formula & space group & system & theory & result & experiment \\
\hline
S3 Te1 & Im-3m & - & optB88-vdW & volume 22 Å³ per atom & - \\
ordered In$_{0.6}$Al$_{0.4}$P & Imm2 & - & HSE06@PBE & calculated widest gap near the Fermi level 1.911 eV; calculated gap between filled and empty levels 1.911 eV & In0.6Al0.4P (alloy, P63mc): band gap = 2.23 eV (nanostructure, 300 K, photoluminescence) \\
Si2CGe & P3m1 & (11-20) surface, 3.5 Å film & DFT-PBE & surface energy 0.3 J/m² & - \\
LaLuO3 & P3m1 & Hf substituting for Lu, 1 in 6 & DFT-PBE & net spin moment of the cell 1.002 μB; largest spin moment on one atom 0.178 μB & - \\
lanthanum yttriate (LaYO$_3$) & P-3m1 & (11-20)-oriented surface, 7.6 Å thin film & DFT-PBEsol & ionization potential 4.1 eV & - \\
calcite-type scandium orthoborate & R-3c & germanium at the boron position, substituted fraction x = 1/6 & DFT-PBE & net spin moment of the cell 1 μB & - \\
PtNiAl2 & I4/mmm & neutral Pt-on-Ni antisite, 32-atom cell & DFT-r2SCAN & mean outward shift of the defect site's first shell of neighbours 0.042 Å; largest shift of a host atom 0.123 Å & - \\
TaRhTe3S & - & sheet & PET-MAD-S 1.6 (machine-learned potential) & energy of formation -0.6 eV per atom & - \\